First-principles data

## clean surface of InGaZnO4 in the amorphous phase, C atom (bonded to 3 H and N; one of 8 alike) of intact adsorbed Ti(NMe2)4, coverage 0.86 per nm²
PBEsol ΔSCF on r2SCAN+rVV10 geometries results
remark: not checked against measurements; one small patch, and a learned potential made the glass; at best metastable, as a reacted form is lower
core-level C 1s binding-energy shift (relative to C bonded to 3 H and N in gaseous Ti(NMe2)4): 0.20 eV

## wz-GaN:Ca,Ti with 12.5% Ca and 12.5% Ti as percentages of all cation sites, stress-free, one quasi-random Ga36Ca6Ti6N48 cell
r2SCAN+rVV10 results
effective coordination number of Ga: 3.9
mean bond length of Ga: 1.952 Å
effective coordination number of Ti: 3.9
mean bond length of Ti: 1.931 Å
effective coordination number of Ca: 4.0
mean bond length of Ca: 2.263 Å

## 4H-SiC(0001) with single-bilayer steps and hydrogen passivation everywhere but the reaction site, reaction SiCl2(g) → SiCl2* (addition to dangling bonds; the Si atom bridges the two sites) at an atom of a step's edge and the lower terrace's nearest (bare C and bare Si), 2.62 nm² cell
r2SCAN+rVV10 results
length of the new Si-C bond in the product: 1.93 Å
length of the new Si-Si bond in the product: 2.58 Å

## tetragonal P42/nmc ZrO2 co-doped with Y on 6.25% of cation sites and F on 3.12% of anion sites, stress-free, one quasi-random Zr30Y2O62F2 cell
hybrid DFT (HSE06) results
remark: not checked against measurements
shortest edge of the pseudocubic cell: 5.097 Å
middle edge of the pseudocubic cell: 5.100 Å
longest edge of the pseudocubic cell: 5.220 Å

## gas-phase electron-impact dissociative ionization ReOF2 + e⁻ → F⁺ + ReOF + 2e⁻
B2GP-PLYP-D3(BJ)//ωB97X-D3(BJ) results
remark: not checked against measurements
thermochemical threshold energy at 0 K: 22.86 eV

## bixbyite indium sesquioxide, indium-site gold (Au_In), in its lowest form at each charge
hybrid DFT (HSE06) results
remark: not checked against measurements
relaxation volume (charge 0): 2.6 Å³
slope of the formation energy with tensile biaxial strain in the (001) plane (charge 0, minimum over orientations): -62 meV/%
slope of the formation energy with tensile biaxial strain in the (001) plane (charge 0, maximum over orientations): -2 meV/%
slope of the formation energy with tensile strain under uniaxial stress along [110] (charge 0, minimum over orientations): -68 meV/%
slope of the formation energy with tensile strain under uniaxial stress along [110] (charge 0, maximum over orientations): 67 meV/%

## the reaction MoO2(NH)Br2* + H* → MoO2(NH)Br* + HBr* on Mo/N-terminated β-Mo2N(001)
r2SCAN+rVV10//rev-vdW-DF2 results
remark: this method puts whole depositions too far uphill; the program warned about an electronic state
reaction energy (each species adsorbed separately): 0.84 eV

## A15 Mo3Ir
r2SCAN + SOC results
remark: not checked against measurements; the lattice has imaginary phonons at 295 K in one or more functionals
Fermi surface area summed over both spins: 27.6 Å⁻²
mean Fermi velocity: 3.31 ×10⁵ m/s
density of states at the Fermi level: 0.989 states/(eV atom)

## amorphous InGaZnO_x (In/Ga/Zn molar ratio 4/2/3), In atom (bonded to 6 O at 2.03 to 2.37 Å), defect-free, quenched sample 1
DFT (r2SCAN) results
remark: such values missed their lab check, which had only other elements; a learned potential made the glass
quadrupole coupling C_Q of ¹¹⁵In: -308 MHz
field-gradient asymmetry η: 0.43

## Li2AgSn (F-43m)
DFT (PBEsol) results
lattice constant a: 6.482 Å
measured: a = 6.552 Å (Li2EX series)

## the reaction Si(CH3)(OCH(CH2N(CH3)2)(CH3))* → dmap* + SiCH3* on Ni(111), dmap: 1-dimethylamino-2-propoxide
rev-vdW-DF2 results
remark: not checked against measurements
reaction energy (each species adsorbed separately): 0.11 eV

## fcc Ir (Fm-3m), Ga migration by the vacancy mechanism, path: the lowest for long-range travel, on Ir's site, paired with a vacancy of Ir
RPBE results
remark: the same calculation in PBEsol missed its lab check
migration volume (positive if pressure raises the barrier): 2.5 Å³
slope of the migration barrier with tensile biaxial strain in the (111) plane (minimum over orientations): -140 meV/%
slope of the migration barrier with tensile biaxial strain in the (111) plane (maximum over orientations): -57 meV/%
slope of the migration barrier with tensile strain under uniaxial stress along [100] (minimum over orientations): -132 meV/%
slope of the migration barrier with tensile strain under uniaxial stress along [100] (maximum over orientations): 31 meV/%

## O vacancy in the vicinity of the a-InGaZn4O7/a-Al2O3 interface, 2.2 Å into the amorphous InGaZn4O7 from interface 1, total charge 0, reaction: the O vacancy + H2 → 2 H on its cations
DFT (r2SCAN) results
remark: one path at one site in one model; not checked against measurements
energy of the final state relative to the neutral site alone and H2 in the gas: -0.39 eV

## HfCl3 + F channel of gas-phase HfFCl3 dissociation
B2GP-PLYP-D3(BJ)//ωB97X-D3(BJ) results
remark: not checked against measurements
bond dissociation energy at 0 K: 6.85 eV

## gaseous MgCl(OiPr)⁻, doublet, anion of: chloro(isopropoxo)magnesium
ωB97X-D3(BJ) results
Mg-Cl distance: 2.325 Å
Mg-O distance: 1.868 Å
Cl-Mg-O angle: 117 degrees

## RuAl(110) (clean surface), N atom (bonded to 2 C and Si) of intact adsorbed SiH3(NEt2), coverage 1.00 per nm²
RPBE ΔSCF on r2SCAN+rVV10 geometries results
remark: not checked against measurements; at best metastable, as a reacted form is lower
core-level N 1s binding-energy shift (relative to N bonded to 2 C and Si in gaseous SiH3(NEt2), after adding the adsorbate-free surface's work function): -0.71 eV

## dissociative electron ionisation of an isolated Te(SiH3)Cl molecule into Te(SiH3)⁺, atomic chlorine and 2 outgoing electrons
ωB97M-V//ωB97X-D3(BJ) results
remark: not checked against measurements
thermochemical threshold energy at 0 K: 11.02 eV

## surface decomposition of NH3* to NH2* + H* on the Al termination of Al3Ta(110)
rev-vdW-DF2 results
remark: not checked against measurements
reaction energy (each species adsorbed separately): -0.28 eV

## monoclinic hafnium dioxide, aluminum–hydrogen complex (Al_Hf–H_i), charge -1, spin 1/2, about C1 symmetry, nucleus: Hf with 7 O at 2.05 to 2.36 Å and 1 H at 2.56 Å, with the most spin
hybrid DFT (HSE06) results
remark: hardly checked against measurements for such a metal; this charge is never the stable one; the orbital term is left out, and may be large; the isotropic part lacks core polarization
isotropic ¹⁷⁷Hf hyperfine coupling a: -17.5 MHz
axial ¹⁷⁷Hf hyperfine coupling b (A∥ = a + 2b): 6.77 MHz

## clean C54-TiSi2(001), tetrakis(dimethylamido)hafnium adsorbed on a full inhibitor layer of acetic acid (bound by AcOH → C2H3O2* + H*; 3.2 per nm²), 1.57 nm² cell, gas at 10 Pa
transition-state theory on rev-vdW-DF2//r2SCAN+rVV10 results
remark: not checked against measurements; the slab has a lower form; with estimated vibrations
log10 of the equilibrium fractional coverage by the intact molecule, ignoring reactions (250 °C): -8.5

## one Sb atom on free-standing nanoporous graphene with a F-terminated one-ring pore (6 C atoms removed, 6 rim atoms each bonded to one F), where it lands
r2SCAN+rVV10 results
Bader charge of Sb: 0.03 e
Hirshfeld moment of Sb: 2.92 μB
net spin moment: 3 μB
shortest Sb-F distance: 3.65 Å

## organosilicate glass (SiCOH) with 25% of its bridges as Si-CH2-Si (Si32C16O48H32 model), reaction Si-O + HF → Si-F + H-O of one molecule with one Si-O bond, at one 1.62 Å bond picked for a low transition state, with the attacked Si bonded to 3 O and 1 C, and the leaving O to 2 Si at an angle of 127° to the bond
transition-state theory on r2SCAN+rVV10 results
remark: not checked against measurements; the glass is a bond-switching model; the attacked bond doesn't fully break; no tunnelling or back reaction
log10 of the prefactor in s⁻¹ (including the zero-point term, 25 °C): 13.1
log10 of the rate constant in s⁻¹ (once the molecule is beside the bond, 400 °C): 4.8
log10 of the rate per bond in s⁻¹ (in equilibrium with the gas at 1 bar, 400 °C): 2.3
log10 of the prefactor in s⁻¹ (including the zero-point term, 400 °C): 12.4
log10 of the rate constant in s⁻¹ (once the molecule is beside the bond, 900 °C): 7.8
log10 of the rate per bond in s⁻¹ (in equilibrium with the gas at 1 bar, 900 °C): 3.7

## aluminum nitride, oxygen–zinc complex (O_N–Zn_Al), in its lowest form at each charge
DD-r2SCAN results
remark: not checked against measurements
relaxation volume (charge +1, Fermi level at the valence band top): 2.9 Å³
relaxation volume (charge +1, Fermi level at the conduction band bottom): 9.9 Å³
slope of the formation energy with tensile biaxial strain in the (001) plane (charge +1, Fermi level at the valence band top): -14 meV/%
slope of the formation energy with tensile strain under uniaxial stress along [100] (charge +1, Fermi level at the valence band top, minimum over orientations): -8 meV/%
slope of the formation energy with tensile strain under uniaxial stress along [100] (charge +1, Fermi level at the valence band top, maximum over orientations): -3 meV/%

## NiCl2(10-14) plus one NiCl2 unit, reaction Ni* + Cl* + Hacac(g) → Ni(acac)* + HCl(g) at the added Ni atom (originally bonded to 4 Cl), 1.44 nm² cell
RPBE//r2SCAN+rVV10 results
remark: not checked against measurements; its electronic state is in doubt
reaction energy of the ligand's uptake: -0.07 eV